Within PBEsol, HfTi3Si4 in Pm is found to have a density of states within about 0.2 eV of the Fermi level of 0.287 states/eV per atom.
cubic SrCaSn₂O₆ in Fm-3m (at 2.5 GPa) was studied in revTPSS, where its volume equals 13.2 Å³/atom.
tetragonal Fe₆Co₆PtNi in P4mm was studied in PBEsol, where its magnetic moment equals 2.00 μB/atom.
Within PBEsol, rhombohedral Au₂CuSn₃ in R-3c (at 4.5 GPa) is found to have a change in volume of -4.275 %.
α-Si3N4 in P31c (-1% biaxial strain in the (0001) plane) was studied in PET-MAD-S 1.6 (machine-learned potential), where its volume equals 10.3 Å³/atom. Experiment gives unstrained Si3N4 (P31c) a volume of 10.49 Å³/atom (diffraction).
Within r2SCAN, Rh in Fm-3m is found to have a density of states within about 0.2 eV of the Fermi level of 1.284 states/eV per atom and a mean Fermi velocity of 6.235 10⁵ m/s.
Within r2SCAN, δ-WN in P-6m2 is found to have a density of states at the Fermi level of 0.506 states/eV per atom and a mean Fermi velocity of 7.182 10⁵ m/s.
Within HSE03, tetragonal ordered InP₀.₆As₀.₄ in I-4m2 is found to have a calculated band gap of 0.59 eV. In the lab, InP0.6As0.4 (alloy, F-43m) shows a band gap of 0.93 eV (film, 4 K, photoluminescence).
monoclinic Co₂PtNi in C2/m ((001) biaxial strain, ε = +3.6%) was studied in PBE, where its magnetic moment equals 1.13 μB/atom.
Within PBE, trigonal PdZr₃Ni₂Si₃ in P3m1 is found to have a density of states within about 0.2 eV of the Fermi level of 0.568 states/eV per atom.
Within PBEsol, rhombohedral Mg₂LaTaO₆ in R-3 ((0001) biaxial strain, ε = +2%) is found to have a lattice constant a of 5.678 Å, a lattice constant c of 14.09 Å, a density of 5.882 g/cm³, a mean distance to the nearest neighbour of 2.061 Å, a shortest distance from La to its first shell of neighbours of 2.421 Å and a longest distance from La to its first shell of neighbours of 2.421 Å.
Within SCAN, CuPt-ordered InGaAs2 in R3m (remark: doubtful: it includes the strain energy of another functional's geometry) is found to have an energy relative to the Cm structure of 14.64 meV/atom.
Within MACE-MPA-0+D3(BJ) (machine-learned potential), δ-GaSe is found to have a shear modulus (Hill average) of 21.74 GPa, a Young's modulus (Hill average) of 54.59 GPa, an elastic constant C11 of 91.04 GPa, an elastic constant C12 of 27.97 GPa, an elastic constant C13 of 15.08 GPa and an elastic constant C33 of 52.82 GPa.
hexagonal TiF in P6₃mc (at 10 GPa) was studied in r2SCAN, where its calculated band gap equals 0.00 eV.
Within r2SCAN+D3(BJ), rhombohedral ordered GaP₀.₂As₀.₈ in R3m ((0001) biaxial strain, ε = +1%) is found to have a hole mass (harmonic mean over directions) of 0.112 m_e.
Within HSE06@PBE, tetragonal SrZrO₃ in I4/mcm ([001] axis strained uniaxially by +1.6%) is found to have a calculated smallest direct gap of 5.528 eV.
tetragonal FePt₂Ni₅ in P4/mmm ((001) biaxial strain, ε = -0.75%) was studied in EAM (force field), where its volume equals 11.5 Å³/atom.
Within HSE06, PbSnO3 in P4mm is found to have a calculated band gap of 1.92 eV. In the lab, PbSnO3 (Fd-3m) shows a band gap of 2.8 eV (powder, UV-vis diffuse reflectance).
Within PBE, BaFeCoAs2 in I-4m2 (-1% biaxial strain in the (001) plane) is found to have a strain normal to the (001) plane of 1.046 %.
tetragonal Pb₃Zr₃In₂N₂ in P-4m2 was studied in PBEsol (remark: doubtful), where its density of states within about 0.2 eV of the Fermi level equals 0.386 states/eV per atom.
Within MEAM (force field), L10 TiAl ((100) biaxial strain, ε = +2.4%) is found to have a lowest optical phonon at the zone centre (negative if imaginary) of 214.9 cm⁻¹.
Within LDA, rhombohedral Bi₂S₃ in R-3m is found to have a calculated smallest direct gap of 0.420 eV. Experimentally, Bi2S3 (Pnma) has a smallest direct gap of 1.7 eV (electrodeposited film).
Within rev-vdW-DF2, PtMoS4 in P2/m is found to have a density of states within about 0.2 eV of the Fermi level of 0.558 states/eV per atom.
Within PET-MAD-S 1.6 (machine-learned potential), Ge4C in I-4m2 is found to have a lowest optical phonon at the zone centre (negative if imaginary) of 63.09 cm⁻¹.
tetragonal LaInN₂ in P4/mmm (at 3 GPa) was studied in r2SCAN, where its density of states within about 0.2 eV of the Fermi level equals 0.245 states/eV per atom and its mean Fermi velocity equals 2.843 10⁵ m/s.
Within PW91, tetragonal Li₄AsH in I4₁/a ([001] axis strained uniaxially by -1.5%) is found to have a hole mass (harmonic mean over directions) of 1.042 m_e.
orthorhombic FeNbO₄ in F222 was studied in PBE, where its largest spin moment on one atom equals 3.555 μB.
Within PW91, orthorhombic HfZrNb₂O₈ in Pmm2 (remark: doubtful: the average over energy may be far from the value at the Fermi level itself, and can even change the other way) is found to have a density of states within about 0.4 eV of the Fermi level of 0.494 states/eV per atom.
Within PET-OMAD-S (machine-learned potential), trigonal Ga₆PN₅ in P31m is found to have a formation energy of -0.48 eV/atom.
Within PET-MAD-S 1.6 (machine-learned potential), kyanite (Al₂SiO₅) in P-1 is found to have a volume of 9.2 Å³/atom. In experiments on it, the volume is 9.17 Å³/atom (diffraction).
cubic ZrPtSn in F-43m was studied in LDA, where its electron effective mass equals 0.85 m_e.
hexagonal SmFeCo₃B in P6/mmm was studied in PBE, where its lattice constant a equals 5.098 Å and its lattice constant c equals 6.798 Å.